Calculated properties

c-boron arsenide by PET-OMAD-S (machine-learned potential) → Voigt–Reuss–Hill shear modulus 107.0 GPa, Hill-averaged Young's modulus 253.4 GPa, elastic stiffness c11 242.0 GPa, elastic stiffness c12 79.51 GPa, elastic stiffness c44 128.7 GPa, ν_VRH 0.184; vs measured: shear modulus 128 GPa (zinc blende, single crystal, from measured elastic constants), Young's modulus 388 GPa (cubic, single crystal), C11 285 GPa (zinc blende, single crystal, surface acoustic waves and picosecond ultrasonics), C12 79.5 GPa (cubic, single crystal, 298 K), C44 149 GPa (cubic, single crystal, 298 K), Poisson's ratio 0.22 (cubic)